bismuth niobium oxide BiNbO₄ in Cmcm | HSE06 | onset of the high-absorption region (α ≥ 10/μm) 4.725 eV | reflectance at 589 nm 12.97 % | 589 nm refractive index 2.126 | k (589 nm) 0.000 | 193 nm refractive index 2.675 | k (193 nm) 1.069
Mg₂Ti₂Ir₂InAl in P4̄m2, (001)-plane biaxial strain: -0.5% | HSE06 | onset of the high-absorption region (α ≥ 10/μm) 1.937 eV | reflectance at 589 nm 49.56 % | 589 nm refractive index 5.563 | k (589 nm) 1.020 | 193 nm refractive index 2.010 | k (193 nm) 2.710
matlockite-type BiOBr, -4.5% biaxial (001) strain at constant perpendicular cell length | MN15 | onset of the high-absorption region (α ≥ 10/μm) 6.042 eV | reflectance at 589 nm 16.02 % | 589 nm refractive index 2.334 | k (589 nm) 0.000 | 193 nm refractive index 3.850 | k (193 nm) 0.710 [experiment: BiOBr (layered BiOBr, P4/nmm): refractive index = 2.2 (nanostructure, at 1550 nm, in the basal plane, spectral ellipsometry)]
gold aluminum tin selenide AuAlSnSe₄ in I4̄ | HSE06 | onset of the high-absorption region (α ≥ 10/μm) 2.400 eV | reflectance at 589 nm 25.72 % | 589 nm refractive index 3.044 | k (589 nm) 0.192 | 193 nm refractive index 2.256 | k (193 nm) 1.647
strontium zirconium oxide Sr₄Zr₃O₁₀ in I4/mmm | TASK | onset of the high-absorption region (α ≥ 10/μm) 5.486 eV | reflectance at 589 nm 9.622 % | 589 nm refractive index 1.899 | k (589 nm) 0.000 | 193 nm refractive index 2.508 | k (193 nm) 0.420
rubidium thallium chloride Rb₂TlCl₅ in I4mm | r²SCAN+D3(BJ) | onset of the high-absorption region (α ≥ 10/μm) 3.338 eV | reflectance at 589 nm 8.018 % | 589 nm refractive index 1.790 | k (589 nm) 0.000 | 193 nm refractive index 1.688 | k (193 nm) 0.053
BaTaSbO₆ in P312 | r²SCAN | onset of the high-absorption region (α ≥ 10/μm) 4.545 eV | reflectance at 589 nm 10.76 % | 589 nm refractive index 1.976 | k (589 nm) 0.000 | 193 nm refractive index 1.885 | k (193 nm) 0.801
Mg₄SSe₂Te in Ama2 | mBJ | onset of the high-absorption region (α ≥ 10/μm) 4.823 eV | reflectance at 589 nm 12.84 % | 589 nm refractive index 2.117 | k (589 nm) 0.000 | 193 nm refractive index 2.347 | k (193 nm) 1.728
Hg₂Be₂S₃Te in Cm | HSE06 | onset of the high-absorption region (α ≥ 10/μm) 2.923 eV | reflectance at 589 nm 23.52 % | 589 nm refractive index 2.878 | k (589 nm) 0.116 | 193 nm refractive index 2.740 | k (193 nm) 1.698
lead cadmium sulfide PbCd₃S₄ in Pm | PBEsol | onset of the high-absorption region (α ≥ 10/μm) 2.236 eV | reflectance at 589 nm 27.24 % | 589 nm refractive index 3.137 | k (589 nm) 0.362 | 193 nm refractive index 1.840 | k (193 nm) 1.781
BeMg₂SeTe₂ in Imm2, +2.4% biaxial (010) strain at constant perpendicular cell length | PBEsol | onset of the high-absorption region (α ≥ 10/μm) 3.286 eV | reflectance at 589 nm 23.54 % | 589 nm refractive index 2.882 | k (589 nm) 0.090 | 193 nm refractive index 1.462 | k (193 nm) 2.354
cesium scandium fluoride Cs₃ScF₆ in Fm3̄m | PBEsol | onset of the high-absorption region (α ≥ 10/μm) 7.375 eV | reflectance at 589 nm 5.142 % | 589 nm refractive index 1.587 | k (589 nm) 0.000 | 193 nm refractive index 1.860 | k (193 nm) 0.007
CdSnMg2Te4 in I-4 | r²SCAN | onset of the high-absorption region (α ≥ 10/μm) 1.828 eV | reflectance at 589 nm 27.42 % | 589 nm refractive index 2.795 | k (589 nm) 1.000 | 193 nm refractive index 1.488 | k (193 nm) 2.086
indium gallium aluminum nitride In₂GaAlN₄ in Amm2, [100] axis strained by +1%, remaining dimensions unchanged | r²SCAN | onset of the high-absorption region (α ≥ 10/μm) 2.776 eV | reflectance at 589 nm 19.51 % | 589 nm refractive index 2.541 | k (589 nm) 0.300 | 193 nm refractive index 2.391 | k (193 nm) 1.220
rubidium rhodium hydride Rb₃RhH₆ in Fm3̄m, under an applied pressure of 3 GPa | mBJ | onset of the high-absorption region (α ≥ 10/μm) 5.358 eV | reflectance at 589 nm 8.413 % | 589 nm refractive index 1.817 | k (589 nm) 0.000 | 193 nm refractive index 1.820 | k (193 nm) 1.259
SbGaO₂Se in P4mm, +1.5% biaxial (001) strain at constant perpendicular cell length | r²SCAN0 | onset of the high-absorption region (α ≥ 10/μm) 3.776 eV | reflectance at 589 nm 20.85 % | 589 nm refractive index 2.681 | k (589 nm) 0.000 | 193 nm refractive index 2.580 | k (193 nm) 1.862
titanium iron oxide Ti₃FeO₆ in Cmc2₁ | HSE06 (remark: doubtful) | onset of the high-absorption region (α ≥ 10/μm) 1.276 eV | reflectance at 589 nm 42.99 % | 589 nm refractive index 2.665 | k (589 nm) 2.295 | 193 nm refractive index 2.597 | k (193 nm) 1.126
wurtzstannite Cu₂ZnSiSe₄ | PBEsol | onset of the high-absorption region (α ≥ 10/μm) 2.196 eV | reflectance at 589 nm 32.12 % | 589 nm refractive index 3.571 | k (589 nm) 0.384 | 193 nm refractive index 1.957 | k (193 nm) 2.147
AuAlS2 in R3m | r²SCAN50 | onset of the high-absorption region (α ≥ 10/μm) 5.517 eV | reflectance at 589 nm 18.05 % | 589 nm refractive index 2.477 | k (589 nm) 0.000 | 193 nm refractive index 3.515 | k (193 nm) 1.655
Hg₂Mg₂S₃Te in Cm | PBEsol | onset of the high-absorption region (α ≥ 10/μm) 1.913 eV | reflectance at 589 nm 24.46 % | 589 nm refractive index 2.838 | k (589 nm) 0.545 | 193 nm refractive index 2.170 | k (193 nm) 1.766
CaTiPb2O6 in F-43m | r²SCAN | onset of the high-absorption region (α ≥ 10/μm) 3.574 eV | reflectance at 589 nm 19.43 % | 589 nm refractive index 2.576 | k (589 nm) 0.000 | 193 nm refractive index 1.961 | k (193 nm) 1.488
Zn5SeTe4 in I-4, on the lattice of Zn5STe4 | evGW0@r²SCAN | onset of the high-absorption region (α ≥ 10/μm) 3.662 eV | reflectance at 589 nm 22.46 % | 589 nm refractive index 2.802 | k (589 nm) 0.000 | 193 nm refractive index 2.037 | k (193 nm) 2.563
HfGeO₄ in Cmmm, (100)-plane biaxial strain: -1.2% | PBEsol | onset of the high-absorption region (α ≥ 10/μm) 4.923 eV | reflectance at 589 nm 14.55 % | 589 nm refractive index 2.233 | k (589 nm) 0.008 | 193 nm refractive index 2.533 | k (193 nm) 1.359
zinc titanium oxide ZnTiO₃ in Pnma, keeping the CdTiO₃ lattice | r²SCAN | onset of the high-absorption region (α ≥ 10/μm) 2.876 eV | reflectance at 589 nm 21.87 % | 589 nm refractive index 2.757 | k (589 nm) 0.000 | 193 nm refractive index 1.853 | k (193 nm) 1.279
barium bismuth tantalum oxide Ba₂BiTaO₆ in R3̄ | LAK | onset of the high-absorption region (α ≥ 10/μm) 3.861 eV | reflectance at 589 nm 15.47 % | 589 nm refractive index 2.297 | k (589 nm) 0.000 | 193 nm refractive index 2.022 | k (193 nm) 1.605
niobium molybdenum oxide Nb₂MoO₈ in Cmm2 | HSE06 | onset of the high-absorption region (α ≥ 10/μm) 3.766 eV | reflectance at 589 nm 16.88 % | 589 nm refractive index 2.395 | k (589 nm) 0.000 | 193 nm refractive index 2.079 | k (193 nm) 1.537
zinc selenide ZnSe in I4̄3m | GW (G₀W₀@HSE06) | onset of the high-absorption region (α ≥ 10/μm) 4.187 eV | reflectance at 589 nm 14.70 % | 589 nm refractive index 2.244 | k (589 nm) 0.000 | 193 nm refractive index 2.239 | k (193 nm) 1.093 [experiment: ZnSe (phase not stated): refractive index = 2.66 (single crystal, at 550 nm, cubic)]
trirutile ZnTa₂O₆ | HSE06 | onset of the high-absorption region (α ≥ 10/μm) 4.938 eV | reflectance at 589 nm 14.33 % | 589 nm refractive index 2.218 | k (589 nm) 0.000 | 193 nm refractive index 2.559 | k (193 nm) 1.403
YBiC3N6 in Cm | HSE06 | onset of the high-absorption region (α ≥ 10/μm) 3.334 eV | reflectance at 589 nm 18.21 % | 589 nm refractive index 2.489 | k (589 nm) 0.000 | 193 nm refractive index 1.970 | k (193 nm) 1.238
strontium bismuth hafnium oxide SrBi₂HfO₆ in R3 | PBEsol | onset of the high-absorption region (α ≥ 10/μm) 3.178 eV | reflectance at 589 nm 20.30 % | 589 nm refractive index 2.640 | k (589 nm) 0.000 | 193 nm refractive index 1.861 | k (193 nm) 1.703
TiSeS₄ in P2/m, (100)-plane biaxial strain: -1.2% | r²SCAN+D3(BJ) | onset of the high-absorption region (α ≥ 10/μm) 1.134 eV | reflectance at 589 nm 35.13 % | 589 nm refractive index 3.095 | k (589 nm) 1.522 | 193 nm refractive index 0.798 | k (193 nm) 2.123
CdSnSi₂O₇ in C2 | HSE06 | onset of the high-absorption region (α ≥ 10/μm) 6.402 eV | reflectance at 589 nm 6.820 % | 589 nm refractive index 1.707 | k (589 nm) 0.000 | 193 nm refractive index 1.998 | k (193 nm) 0.155